In the lab, unstrained CdGa2Se4 (I-4) shows an electronic permittivity of 6.7 (in the basal plane). At the DFT (PBEsol) level, CdGa$_2$Se$_4$ (cadmium selenogallate) (space group P$\bar{4}$2m) (constrained to the CdGa$_2$S$_4$ lattice) shows a frequency of the lowest Γ-point optical mode (negative values denote imaginary frequencies) of 47.11 1/cm, a mean high-frequency relative permittivity of 8.400, a long-wavelength index of refraction (isotropic average) of 2.898 and a birefringence Δn (n$_e$ − n$_o$) of -0.031.
According to HISS, Al$_2$Cd$_3$Si$_2$Sr$_2$Zn (space group C2) has a calculated VBM–CBM gap of 0.00 eV.
According to DFT (PBEsol), Mo$_3$N$_5$Nb$_2$ (space group P$\bar{6}$m2) has a heat of formation of -0.82 eV/atom.
In the lab, unstrained ZnSnO3 (R-3) shows an optical gap of 3.7 eV (at an unstated temperature, by optical absorption). According to mBJ, ZnSnO$_3$ (zinc tin trioxide) (space group Amm2) (constrained to the ZnGeO$_3$ lattice) has a calculated smallest direct gap of 2.125 eV.
At the r2SCAN meta-GGA level, ClNaO$_2$ (space group C2/c) shows a static ε$_r$ of 4.5.
According to HSE06 hybrid DFT, Be$_3$HgTe$_4$ (space group Amm2) has a calculated smallest direct gap of 1.653 eV.
According to optB86b-vdW, FeNi2Se4 (space group C2/m) has a density of states N(E) averaged over approximately E$_F$ ± 0.2 eV of 0.763 states/eV per atom, a spin polarization around the Fermi energy of -21.18 % and a highest spin magnetic moment among all atomic sites of 2.384 Bohr magnetons.
At the r2SCAN meta-GGA level, Al$_5$Cu$_4$Pt (space group P4/mmm) shows an atomic volume of 13.3 Å³ per atom.
According to HSE12s, IrSrZn$_2$ (space group R3m) (-3% equibiaxial strain in (0001)) has a frequency of the lowest Γ-point optical mode (negative values denote imaginary frequencies) of 67.51 1/cm.
At the DFT (PBEsol) level, CuPd2In3 (space group P4/mmm) shows a frequency of the lowest Γ-point optical mode (negative values denote imaginary frequencies) of 57.28 1/cm.
When YMn2Si2 (I4/mmm) is measured, the ordered moment is 2.4 μB (for Mn, 80 K, neutron powder diffraction). At the HSE06 hybrid DFT level, YMn2Si2 (space group Fmmm) shows a density of states N(E) averaged over approximately E$_F$ ± 0.4 eV of 0.257 states/eV per atom, a spin polarization around the Fermi energy of -28.65 % and a highest spin magnetic moment among all atomic sites of 4.066 Bohr magnetons.
According to GFN1-xTB (tight binding), Ti2Se3 (space group R-3c) (remark: without LO-TO splitting) has a top zone-centre optical mode of 260 1/cm.
At the PET-OMAD-S (machine-learned potential) level, GaInTe (space group P3m1) (-2% uniaxial deformation along [0001]) shows an atomic volume of 26.3 Å³ per atom.
According to DFT (PBEsol), tetragonal lead(II) titanate (+1.5% axial strain along [110] at fixed cross-section) has an energy relative to the unstrained structure of 2.257 meV/atom and a uniaxial normal stress (compression negative) of 3.874 GPa.
At the DFT (PBEsol) level, Al$_3$GaIn$_2$P$_6$ (space group P3m1) shows a transverse sound velocity v$_t$ of the polycrystalline aggregate of 3.352 km/s and an elastic Debye temperature θ$_D$ of 397.1 K.
At the EAM (force field) level, beta1-AlCu$_3$ (+1% uniaxial deformation along [001]) shows a frequency of the lowest Γ-point optical mode (negative values denote imaginary frequencies) of 158.7 1/cm.